DFT results

Crystal & Symmetry & System & Functional & Result & observed \\
\hline
LuCoGa₅ & P4/mmm & ε_[001] = -1%, uniaxial & SevenNet-l3i5 (machine-learned potential) & volume 17.0 Å³ per atom & - \\
TaNb₂WO₈ & P1̄ & under uniaxial strain of -3% in the [010] direction, other dimensions fixed & r²SCAN & density of states within about 0.4 eV of the Fermi level 0.386 states/eV per atom; uniaxial stress, positive in tension -13.93 GPa & - \\
NiCu & P4/nmm & - & PBEsol & volume 10.8 Å³ per atom & - \\
Zr₂N₂S & P6₃/mmc & ε_[11̄00] = -1.5%, uniaxial & HSE06@PBE & calculated band gap 1.64 eV & Zr2N2S (P63/mmc): optical gap 2.9 eV (film, nanostructure, 99 nm, ellipsometry) \\
SnSi₇ & R3 & - & WC & calculated band gap 0.00 eV & - \\
NaLiSn4As4 & P2/m & - & PBE+D3 & density of states within about 0.2 eV of the Fermi level 0.301 states/eV per atom & - \\
In₂AlPAs₂ & Cm & - & LDA & electron effective mass 0.05 electron masses & - \\
GaAlAs₂ & Cm & R3m ordering & PET-MAD-S 1.6+D3(BJ) (machine-learned potential) & energy relative to the P1 order -0.830 meV/atom & - \\
Fe₂IrPd & P4/mmm & -1.6% biaxial strain parallel to (001) & PET-OMat-S (machine-learned potential) & volume 13.3 Å³ per atom & - \\
In₂GaAlO₆ & Cm & -2% biaxial strain parallel to (001) & r²SCAN & hole mass (harmonic mean over directions) 2.095 m_e; energy relative to the unstrained cell 7.893 meV/atom; mean in-plane stress, positive in tension -5.198 GPa & - \\
Au₉Ag₂CuIn₃ & P3m1 & at 4 gigapascals & PBE & volume 19.9 Å³ per atom & - \\
SrSc₂PbO₆ & P4/mmm & at 3 gigapascals & PW91 & density of states within about 0.2 eV of the Fermi level 0.951 states/eV per atom & - \\